First-principles data

Na4Co3Ti2O10 [P-1] was studied in r2SCAN+U, where its volume equals 10.5 Å³ per atom.
Within DFT-PBE, EuHCl [R$\bar{3}$m, No. 166] is found to have a volume of 24.9 Å³ per atom.
YAl2Ge2 [P-3m1] was studied in DFT-r2SCAN, where its volume equals 20.6 Å³ per atom. In experiments on YAl2Ge2 (P-3m1), the volume is 20.52 Å³/atom (diffraction).
Within DFT-r2SCAN, NiMnS$_2$ [R$\bar{3}$m, No. 166] is found to have a volume of 16.2 Å³ per atom.
Within DFT-r2SCAN, CuZn$_2$GaPo$_4$ [Pmn2$_1$, No. 31] is found to have a volume of 31.1 Å³ per atom.
Within r2SCAN+rVV10, ScHf2TiN5 [Cm] is found to have a volume of 12.6 Å³ per atom.
Within r2SCAN+rVV10, CsRb2Bi [P63mc] is found to have a volume of 52.4 Å³ per atom.
Within DFT-r2SCAN, Li$_2$CaCO$_4$ [I$\bar{4}$2m, No. 121] is found to have a volume of 8.9 Å³ per atom.
CuCrHfS$_4$ [Imma, No. 74] was studied in DFT-r2SCAN, where its volume equals 18.7 Å³ per atom.
Within r2SCAN+U, NaCo4F10 [C2/c] is found to have a volume of 11.8 Å³ per atom.
UO$_2$(OH) [Pna2$_1$, No. 33] was studied in r2SCAN+rVV10, where its volume equals 13.3 Å³ per atom.
Sr2SiS4 [P21] was studied in DFT-r2SCAN, where its volume equals 24.8 Å³ per atom.
Within DFT-r2SCAN, Fe$_2$RhAu$_2$ [I4/mmm, No. 139] is found to have a volume of 14.9 Å³ per atom.
LiBeN [Pnma] was studied in r2SCAN+rVV10, where its volume equals 8.6 Å³ per atom. In experiments on LiBeN (P21/c), the volume is 8.58 Å³/atom (diffraction).
Within DFT-r2SCAN, MgTa$_4$H$_6$ [P$\bar{1}$, No. 2] is found to have a volume of 9.6 Å³ per atom.
Within DFT-r2SCAN, ZnCl$_2$ [R$\bar{3}$m, No. 166] is found to have a volume of 22.2 Å³ per atom. Experiment gives ZnCl2 (P21/c) a volume of 25.33 Å³/atom (diffraction).
CsCd4As3 [R-3m] was studied in DFT-HSE06, where its volume equals 28.5 Å³ per atom. Measurements on CsCd4As3 (P4/mmm) find a volume of 27.29 Å³/atom (200 K, diffraction).
HfNiBeB$_3$ [Amm2, No. 38] was studied in DFT-r2SCAN, where its volume equals 9.1 Å³ per atom.
trirutile-type NiTa$_2$O$_6$ was studied in r2SCAN+U, where its volume equals 11.3 Å³ per atom. When it is measured, the volume is 11.33 Å³/atom (diffraction).
CeCuAl [P$\bar{6}$2m, No. 189] was studied in DFT-PBE, where its volume equals 19.9 Å³ per atom.
Within DFT-r2SCAN, Na$_2$ZnGe [Cmcm, No. 63] is found to have a volume of 22.8 Å³ per atom. In the lab, it shows a volume of 23.45 Å³/atom (167 K, diffraction).
YCo$_2$Ga$_3$ [P6/mmm, No. 191] (NSP calculation) was studied in DFT-r2SCAN, where its volume equals 15.3 Å³ per atom.
Within HSEsol, Ba$_2$ZnAs$_2$ [Ibam, No. 72] is found to have a volume of 29.7 Å³ per atom. Experiment gives it a volume of 30.14 Å³/atom (200 K, diffraction).
LuO(OH) [Pca21] was studied in DFT-HSE06, where its volume equals 10.2 Å³ per atom.
Within r2SCAN+rVV10, Mn$_2$NiBe [P4/mmm, No. 123] is found to have a volume of 11.2 Å³ per atom.
Within DFT-r2SCAN, LiNb$_2$S$_4$ [P$\bar{3}$m1, No. 164] is found to have a volume of 17.8 Å³ per atom.
Within r2SCAN+U, Li$_2$CoCrO$_4$ [P3m1, No. 156] is found to have a volume of 8.4 Å³ per atom.
MgNi$_7$ [Fm$\bar{3}$m, No. 225] was studied in DFT-r2SCAN, where its volume equals 11.0 Å³ per atom.
Within DFT-r2SCAN, BHS [R$\bar{3}$, No. 148] is found to have a volume of 11.1 Å³ per atom.
NaAuTe [P63/mmc] was studied in DFT-r2SCAN, where its volume equals 26.6 Å³ per atom. Experimentally, it has a volume of 25.54 Å³/atom (diffraction).
Li$_3$Fe$_2$InO$_6$ [C2/m, No. 12] was studied in r2SCAN+U, where its volume equals 9.8 Å³ per atom.
Within DFT-HSE06, Li$_2$Hf$_4$O$_9$ [C2/m, No. 12] is found to have a volume of 10.7 Å³ per atom.